Within CHGNet 0.3.0 (machine-learned potential), MnReYbSb₂ [P3m1, no. 156] (remark: doubtful: it relaxed to a cell whose proportions differ from the given one's by over 8%) is found to have an average volume per atom of 22.8 Å^3/atom.

Within DFT (PBEsol), CrWN2 [Pmm2] (-2% uniaxial strain along [010]) is found to have an average volume per atom of 8.9 Å^3/atom.

In4Te2SeS [P3m1] was studied in optB86b-vdW, where its average volume per atom equals 31.8 Å^3/atom.

Within DFT (PBE), Cu2ZnSnS4 [I-42m] (+1% uniaxial strain along [001]) is found to have an average volume per atom of 20.5 Å^3/atom. In the lab, unstrained Cu2ZnSnS4 (I-4) shows a volume of 20.02 Å³/atom (293 K, diffraction).

MoIr [Pm-3m] was studied in PET-OMAD-S (machine-learned potential), where its average volume per atom equals 15.0 Å^3/atom. When MoIr (Pmma) is measured, the volume is 14.64 Å³/atom (diffraction).

NbTaP₂ [Pmm2, no. 25] was studied in DFT (PBEsol), where its average volume per atom equals 15.5 Å^3/atom.

Within DFT (PBE), orthorhombic MgSiN₂ [Pna2₁, no. 33] (-0.8% isotropic strain within the (001) plane) is found to have an average volume per atom of 10.7 Å^3/atom.

hexagonal close-packed Rh was studied in DFT (PBE), where its average volume per atom equals 14.1 Å^3/atom. Experiment gives Rh (Fm-3m) a volume of 13.75 Å³/atom (diffraction).

Cr3Si-type PtNb₃ (under 2 GPa) was studied in DFT (PBEsol), where its average volume per atom equals 16.7 Å^3/atom. When PtNb3 (Pm-3n) at ambient pressure is measured, the volume is 16.96 Å³/atom (diffraction).

Within PET-OMat-S (machine-learned potential), 10H-ZnS (+1.5% uniaxial deformation along [112̄0]) is found to have an average volume per atom of 20.3 Å^3/atom. In experiments on unstrained ZnS (10-layer polytype, P63mc), the volume is 19.76 Å³/atom (diffraction).

Al₂Ga₂BP₅ [R3m, no. 160] (-4.5% uniaxial deformation along [112̄0]) was studied in PET-OMat-S+D3(BJ) (machine-learned potential), where its average volume per atom equals 18.0 Å^3/atom.

Within rev-vdW-DF2, As3AlB2N6 [Amm2] is found to have an average volume per atom of 11.8 Å^3/atom.